Computed values

Measurements on ScFe2Si2 (Pbcm) find a volume of 13.44 Å³/atom (diffraction). ScFe$_{2}$Si$_{2}$ in No. 57 was studied in DFT (r2SCAN), where its volume equals 13.2 Å^3/atom.

Within DFT (PBE), KCuTiS$_{3}$ in No. 63 is found to have a volume of 20.6 Å^3/atom.

NiCrVO$_{5}$ in No. 15 was studied in r²SCAN+U, where its volume equals 11.7 Å^3/atom.

Within DFT (r2SCAN), VOsNa2O6 in P2_1/c is found to have a volume of 10.5 Å^3/atom.

Within DFT (r2SCAN), NaNi$_{3}$GaO$_{5}$ in No. 10 is found to have a volume of 9.6 Å^3/atom.

Y5P4 in I4/m was studied in DFT (r2SCAN), where its volume equals 24.8 Å^3/atom.

DyLuS$_{3}$ in No. 146 was studied in DFT (r2SCAN), where its volume equals 25.6 Å^3/atom.

Ca$_{2}$MgNi$_{3}$ in No. 194 was studied in r²SCAN+rVV10, where its volume equals 17.1 Å^3/atom.

K$_{2}$CoFeO$_{4}$ in No. 82 was studied in DFT (r2SCAN), where its volume equals 15.0 Å^3/atom.

Within r²SCAN+rVV10, Cs2BaSrSb2 in P4/nmm is found to have a volume of 49.2 Å^3/atom.

lead sulphate in No. 141 was studied in DFT (r2SCAN), where its volume equals 14.7 Å^3/atom.

Within r²SCAN+D4, C$_{4}$H$_{6}$S$_{4}$ in No. 2 is found to have a volume of 13.1 Å^3/atom.

Sc6Ta3N7 in R-3m was studied in DFT (r2SCAN), where its volume equals 12.2 Å^3/atom.

Ag$_{3}$BiS$_{2}$Br$_{2}$ in No. 166 was studied in r²SCAN+rVV10, where its volume equals 22.6 Å^3/atom.

Within DFT (r2SCAN), KFeHgAs in P4/nmm is found to have a volume of 25.2 Å^3/atom.

Pt$_{2}$RhGa in No. 139 (spin-unpolarized) was studied in DFT (r2SCAN), where its volume equals 14.6 Å^3/atom.

Mg$_{3}$SnI$_{4}$ in No. 11 was studied in r²SCAN+rVV10, where its volume equals 38.2 Å^3/atom.

PaSb2 in P4/nmm was studied in DFT (r2SCAN), where its volume equals 27.6 Å^3/atom.

Li$_{4}$HgS$_{3}$ in No. 12 was studied in DFT (r2SCAN), where its volume equals 19.6 Å^3/atom.

SrMnCuGe$_{2}$ in No. 119 was studied in DFT (r2SCAN), where its volume equals 19.5 Å^3/atom.

Within DFT (r2SCAN), Mo$_{2}$Co$_{3}$Si Laves phase is found to have a volume of 11.9 Å^3/atom.

Experimentally, Tl2Sn2S5 (C2/c) has a volume of 25.97 Å³/atom (diffraction). Tl$_{2}$Sn$_{2}$S$_{5}$ in No. 15 was studied in DFT (r2SCAN), where its volume equals 26.8 Å^3/atom.

NeBe3AlF9 in R32 was studied in DFT (r2SCAN), where its volume equals 14.1 Å^3/atom.

In the lab, ZrF4 (P42/m) shows a volume of 12.04 Å³/atom (293 K, diffraction). zirconium fluoride in No. 139 was studied in DFT (r2SCAN), where its volume equals 13.5 Å^3/atom.